{"compound": "CsLiMoO₄", "space_group": "#82", "method": "GGA-PBE", "min. optical phonon freq. at Γ (imag. as negative) [cm-1]": 36.04, "average ε∞": 2.568, "expt.": "CsLiMoO4 (F-43m): electronic permittivity = 2.47 (from refractive indices by prism coupling, on a single crystal)"}
{"compound": "O3-NaScO₂", "space_group": "#166", "method": "GGA-PBEsol", "remark": "doubtful", "hole effective mass (harmonic mean over directions) [m₀]": 0.965}
{"compound": "Mg₃S₂Se", "space_group": "#146", "method": "r²SCAN", "V/N [Å³ per atom]": 23.7}
{"compound": "Li₂ZrMoO₆", "space_group": "#146", "method": "GW (G0W0 from PBE)", "calculated band gap Eg [eV]": 4.89}
{"compound": "NaLiTa₂O₆", "space_group": "#146", "system": "ε_[1-100] = -1.5%, uniaxial", "method": "GGA-PBE", "calculated min. direct gap [eV]": 3.358}
{"compound": "Gd3FeCo", "space_group": "C2/m", "method": "PBE+U", "calculated k-mesh bandgap (can be wider than the actual bandgap, values under 0.1 eV given as 0) [eV]": 0.00}
{"compound": "ordered Sn₀.₁₂₅Ge₀.₇₅Si₀.₁₂₅", "space_group": "#156", "system": "+3% [0001] uniaxial strain, lateral dimensions fixed", "method": "GGA-PBEsol", "E(ε) − E(0) [meV/atom]": 9.053, "tension-positive uniaxial stress [GPa]": 3.996}
{"compound": "NbZrC₂", "space_group": "#129", "method": "GGA-PBEsol", "remark": "doubtful", "density of states N(E) averaged over approximately EF ± 0.2 eV [states/eV per atom]": 0.335}
{"compound": "4H-SiC", "space_group": "P63mc", "system": "+2.4% biaxial strain in the (0001) plane", "method": "PET-OMAD-S+D3(BJ) (machine-learned potential)", "min. optical phonon freq. at Γ (imag. as negative) [cm-1]": 186.5}
{"compound": "HfO₂", "space_group": "#137", "method": "GGA-PBE", "remark": "doubtful", "min. optical phonon freq. at Γ (imag. as negative) [cm-1]": 22.97}
{"compound": "ordered Ge₀.₅Si₀.₅O₂", "space_group": "#5", "system": "biaxially strained by -1.2% in the (001) plane", "method": "MACE-MPA-0 (machine-learned potential)", "V/N [Å³ per atom]": 16.2}
{"compound": "Hf3Sn3N8", "space_group": "P-6", "system": "at 10 GPa", "method": "HSE06@PBE", "calculated min. direct gap [eV]": 2.035}
{"compound": "LaScO₃", "space_group": "#156", "method": "GGA-PBE", "hole effective mass (harmonic mean over directions) [m₀]": 2.019}
{"compound": "Pb₂AlTaO₆", "space_group": "#123", "method": "GGA-PBEsol", "V/N [Å³ per atom]": 12.2}
{"compound": "HfRh3", "space_group": "Pm-3m", "system": "-3.6% biaxial strain in the (001) plane, other dimensions held", "method": "rev-vdW-DF2", "min. optical phonon freq. at Γ (imag. as negative) [cm-1]": 146.4}
{"compound": "bcc K", "method": "GGA-PBE", "mass density [g cm⁻³]": 0.881, "mean NN distance [Å]": 4.574, "lattice parameter along the a axis [Å]": 5.281, "mean K-site bond distance (CN = 8) [Å]": 4.574, "expt.": "density = 860 kg/m³ (at STP), a = 5.333 Å (bcc, 293 K)"}
{"compound": "La₂MoN₂O₂", "space_group": "#187", "system": "under 6 GPa", "method": "LAK", "density of states N(E) averaged over approximately EF ± 0.2 eV [states/eV per atom]": 0.123, "maximum site-projected spin moment [Bohr magnetons]": 1.213}
{"compound": "ZnGaS₂Cl", "space_group": "#10", "system": "under 3 GPa", "method": "HSE", "calculated band gap Eg [eV]": 1.88}
{"compound": "ScNbO4", "space_group": "P-4m2", "system": "at 2 GPa", "method": "GGA-PBE", "lattice parameter along the a axis [Å]": 3.506, "c-axis length [Å]": 5.231, "mass density [g cm⁻³]": 5.213, "mean NN distance [Å]": 2.013, "minimum first-shell distance around Nb [Å]": 1.973, "longest Nb–X distance (X = first-shell neighbor) [Å]": 1.973}
{"compound": "ordered Ta₀.₅Nb₀.₅Bi", "space_group": "#44", "method": "GGA-PBEsol", "bulk modulus B0 [GPa]": 125}
{"compound": "ordered Ge₀.₃₇₅Si₀.₆₂₅", "space_group": "#8", "system": "under 4 GPa", "method": "r²SCAN", "lattice parameter along the a axis [Å]": 14.31, "cell parameter along the b axis [Å]": 3.835, "c-axis length [Å]": 6.632, "mass density [g cm⁻³]": 3.691, "mean NN distance [Å]": 2.343, "minimum first-shell distance around Ge [Å]": 2.352}
{"compound": "Sc₆InN₇", "space_group": "#71", "method": "MACE-MPA-0 (machine-learned potential)", "V/N [Å³ per atom]": 11.7}
{"compound": "TiTaGeSi3", "space_group": "C222", "system": "-3% biaxial strain in the (010) plane", "method": "r²SCAN", "density of states N(E) averaged over approximately EF ± 0.4 eV [states/eV per atom]": 0.270, "E(ε) − E(0) [meV/atom]": 43.12, "direction-averaged in-plane stress σip (positive for tension) [GPa]": -16.54}
{"compound": "InSe", "space_group": "#62", "method": "GGA-PBEsol", "formation enthalpy [eV/atom]": -0.36, "expt.": "InSe (phase not stated): formation enthalpy = -118 kJ/mol (powder, 298.15 K, uncertainty 13 kJ/mol, auxiliary data not documented, oxygen combustion calorimetry)"}